[DFT-LDA] Ga4AlN4As (I-4m2), at 5 GPa: calculated E_gap = 0.00 eV
[LDA (VWN)] SSe2Sn4Te (P2/m, monoclinic): calculated E_gap = 0.00 eV
[DFT-LDA] NbPd3 (Fmmm, orthorhombic): calculated E_gap = 0.00 eV
[DFT (PBEsol)] AgSi3Sr (I4mm, tetragonal), biaxially strained by +2.4% in the (110) plane: calculated E_gap = 0.00 eV
[PBEsol+D3(BJ)] AsSeBr (R3m), on the lattice of SbSeBr: calculated E_gap = 0.84 eV
[HSEsol] P2SnZn (P-4m2, tetragonal), biaxially strained by +2% in the (001) plane: calculated E_gap = 1.10 eV; vs measured: unstrained P2SnZn (chalcopyrite, I-42d): band gap 1.45 eV
[hybrid DFT (HSE06)] CdIn4O8Zn (F-43m, cubic): calculated E_gap = 2.70 eV
[WC] Li2O (Fm-3m, cubic), uniaxial [001] strain of +1%: calculated E_gap = 4.76 eV; vs measured: unstrained Li2O (Fm-3m): band gap 8.0 eV
[hybrid DFT (HSE06)] SSc4Se3Te2 (C2, monoclinic), biaxially strained by +2% in the (010) plane: calculated E_gap = 1.64 eV
[r2SCAN+SOC] GaLu2Pt2 (C2/m, monoclinic): calculated E_gap = 0.00 eV
[hybrid DFT (HSE06)] CuNiPdSi (I-4m2, tetragonal), with the lattice vectors of PdNiCuGa: calculated E_gap = 0.00 eV
[hybrid DFT (HSE06)] CGa2Mn2Y (P4/mmm, tetragonal), -3% uniaxial deformation along [100], cell otherwise fixed: calculated E_gap = 0.00 eV
[rMS-RPBEl] Heusler InMnPd2, P = 10 GPa: calculated E_gap = 0.00 eV
[DFT (PBEsol)] As2CaNiV (I-4m2, tetragonal), with the lattice vectors of SrVNiAs2: calculated E_gap = 0.00 eV
[DFT-LDA] AuRuTa (I4mm, tetragonal): calculated E_gap = 0.00 eV
[hybrid DFT (HSE06)] Cd2Hg2SeTe3 (Fmm2, orthorhombic): calculated E_gap = 0.61 eV